{"compound": "Ga2Sb2TeS3Se2", "space_group": "P1", "method": "MACE-MPA-0 (machine-learned potential)", "formation enthalpy [eV/atom]": -0.3}
{"compound": "Zr3Mo", "space_group": "Imma", "method": "GGA-PBEsol", "density of states within about 0.4 eV of the Fermi energy [states/eV per atom]": 1.395}
{"compound": "CrTa4", "space_group": "I4/m", "method": "HSEsol", "volume [Å³/atom]": 16}
{"compound": "montroydite (HgO)", "space_group": "Pnma", "method": "rev-vdW-DF2", "remark": "without LO-TO splitting", "highest phonon wavenumber at q = 0 (without LO–TO splitting) [cm⁻¹]": 550}
{"compound": "In2Ga5P4As3", "space_group": "Cm", "method": "PET-OMAD-S (machine-learned potential)", "elastic-constant Debye temperature TD [K]": 321.6}
{"compound": "Na2RbPS4", "space_group": "I-42m", "method": "SG4", "εs": 7}
{"compound": "AlCuAgPt", "space_group": "P42/mmc", "method": "GGA-PBEsol", "compression modulus [GPa]": 171}
{"compound": "Rh5Cd", "space_group": "P4/mmm", "system": "+2.4% uniaxial strain along [110], other dimensions held", "method": "PET-OMAD-S (machine-learned potential)", "strain energy Es [meV per atom]": 9.573, "σ (uniaxial, tension positive) [GPa]": 8.549}
{"compound": "YPt2Al", "space_group": "R-3m", "method": "MS-B86bl", "remark": "doubtful: it includes the strain energy of another functional's geometry", "formation enthalpy [eV/atom]": -1.1}
{"compound": "B20 CoSi", "space_group": "P213", "system": "-1.5% uniaxial strain along [111]", "method": "vdW-DF2", "calculated band gap [eV]": 0.0}
{"compound": "SnTiS3Te", "space_group": "P3m1", "method": "r2SCAN+D3(BJ)", "a-axis length [Å]": 3.623, "cell length c [Å]": 12.22, "calculated density [g cm⁻³]": 4.669, "average distance from each atom to its closest neighbor [Å]": 2.571}
{"compound": "silyl chloride", "space_group": "Cmc21", "system": "external pressure of 4 GPa", "method": "PBE0", "calculated smallest direct gap [eV]": 7.277}
{"compound": "Al2In3P5", "space_group": "I-4m2", "system": "+2% biaxial strain parallel to (001)", "method": "r²SCAN", "strain energy Es [meV per atom]": 6.178, "mean in-plane normal stress in the tension-positive convention [GPa]": 2.063}
{"compound": "VSc2PO8", "space_group": "I-4m2", "method": "GGA-PBEsol", "εs": 14}
{"compound": "InAl2GaAs2PSb", "space_group": "Pm", "method": "r2SCAN+rVV10", "hole effective mass (harmonic mean over directions) [m_e]": 0.182}
{"compound": "AlAuMoTi", "space_group": "Pmmm", "method": "GGA-PBEsol", "compression modulus [GPa]": 182}
{"compound": "rhombohedral boron monosulfide", "method": "HSE06+D3(BJ)", "calculated smallest direct gap [eV]": 4.277}
{"compound": "ZnCu2SiSe2Te2", "space_group": "Fmm2", "system": "+2% uniaxial deformation along [001], cell otherwise fixed", "method": "GGA-PBEsol", "remark": "doubtful: differences from other cells or methods may come from unequal k-meshes, smearings or other settings", "lowest zone-centre optic mode frequency (negative when imaginary) [cm⁻¹]": 55.98}
{"compound": "BaNb2O6", "space_group": "C2/m", "method": "SevenNet-l3i5 (machine-learned potential)", "volume [Å³/atom]": 16, "measured": "BaNb2O6 (P21/c): volume = 13.86 Å³/atom (diffraction)"}
{"compound": "strontium disulfide", "space_group": "C2/c", "method": "PET-MAD-S 1.6 (machine-learned potential)", "volume [Å³/atom]": 26}
{"compound": "Nb2Mg2S7", "space_group": "C2/m", "method": "GGA-PBEsol", "lowest zone-centre optic mode frequency (negative when imaginary) [cm⁻¹]": -113.9}
{"compound": "CuCaB", "space_group": "P-6m2", "method": "GGA-PBEsol", "compression modulus [GPa]": 86}
{"compound": "Ga2PtBa", "space_group": "R-3m", "method": "GGA-PBEsol", "C13 [GPa]": 33.70, "C33 [GPa]": 87.88, "C44 [GPa]": 24.17, "intraband plasma frequency ωp (isotropic average) [eV]": 4.859, "Drude ħω_p (ab-plane component) [eV]": 5.624, "bare c-axis plasma frequency ωp,c [eV]": 2.752}
{"compound": "AgPd3", "space_group": "Pm-3m", "system": "-1.5% biaxial strain parallel to (001)", "method": "EAM (force field)", "lowest zone-centre optic mode frequency (negative when imaginary) [cm⁻¹]": 121.0}